First-principles data

When wurtzite zinc monoselenide (space group P6_3mc) is calculated with DFT-PBEsol, the V/N is 22 Å^3/atom. Experiment gives ZnSe (P63mc) a volume of 22.39 Å³/atom (diffraction).

When Sc5YN6 (space group P2/m) is calculated with PET-OMAD-S (machine-learned potential), the V/N is 12 Å^3/atom.

We ran PET-OMAD-S (machine-learned potential) on SrPd2As2 (space group I4/mmm) and found that its V/N is 19 Å^3/atom.

When V3Au2 (space group I4/mmm) is calculated with SevenNet-l3i5 (machine-learned potential) (remark: doubtful: it relaxed to a cell whose proportions differ from the given one's by over 8%), the V/N is 15 Å^3/atom.

When 2H-tungsten(IV) telluride (+1% uniaxial strain along [0001]) is calculated with rev-vdW-DF2, the V/N is 26 Å^3/atom.

We ran DFT-r2SCAN on Ti3O (space group Cmmm) and found that its V/N is 13 Å^3/atom. In experiments on Ti3O (P-31c), the volume is 13.72 Å³/atom (diffraction).

We ran MACE-MPA-0 (machine-learned potential) on Mg3AlB8 (space group P6/mmm) and found that its V/N is 9 Å^3/atom.

We ran DFT-r2SCAN on CdHg3S3Se (space group R3m) and found that its V/N is 27 Å^3/atom.

We ran DFT-PBEsol on Al2NP (space group P3m1) (at 2.5 GPa) and found that its V/N is 15 Å^3/atom.

We ran optB88-vdW on TaSn3S5Te3 (space group Pm) and found that its V/N is 28 Å^3/atom.

When LuGeNO2 (space group Imma) is calculated with MACE-MPA-0+D3(BJ) (machine-learned potential), the V/N is 10 Å^3/atom.

When YAgGe2S4 (space group P2/m) is calculated with DFT-HSE06, the V/N is 21 Å^3/atom.

When A15 molybdenum is calculated with BEEF-vdW, the V/N is 16 Å^3/atom. Experiment gives Mo (Im-3m) a volume of 15.58 Å³/atom (diffraction).

When rhombohedral KNbO3 (space group R3m) (+0.5% uniaxial strain along [1-100]) is calculated with DFT-PBEsol (remark: doubtful: the cells may differ in a second way, such as a distortion that only some of them made, so their differences needn't come from the stated change), the V/N is 13 Å^3/atom. Experiment gives unstrained KNbO3 (P4mm) a volume of 12.98 Å³/atom (diffraction).

We ran MACE-MPA-0 (machine-learned potential) on InAl4N3As2 (space group R3m) and found that its V/N is 16 Å^3/atom.

When fct CoPt is calculated with EAM (force field), the V/N is 13 Å^3/atom. Measurements on CoPt (P4/mmm) find a volume of 13.34 Å³/atom (diffraction).

We ran LC-ωPBE on Mg2CdZnO4 (space group I-42m) and found that its V/N is 13 Å^3/atom.

When potassium sulfhydrate (space group P2_1/m) is calculated with BEEF-vdW, the V/N is 25 Å^3/atom.

When Ti3RhZn2 (space group P4mm) is calculated with DFT-PBEsol, the V/N is 15 Å^3/atom.

When Y2ScAlS6 (space group R3) is calculated with DFT-PBEsol, the V/N is 21 Å^3/atom.

When MgBeH2F2 (space group C2) is calculated with DFT-r2SCAN (remark: doubtful: two programs disagree under PBEsol), the V/N is 15 Å^3/atom.

When silver antimony diselenide (space group Pnma) is calculated with DFT-PBEsol, the V/N is 26 Å^3/atom.

We ran EAM (force field) on TiPt6Pd (space group P4/mmm) (at 5 GPa) and found that its V/N is 15 Å^3/atom.

We ran DFT (LDA) on antifluorite Mg2Ge (space group Fm-3m) and found that its V/N is 21 Å^3/atom.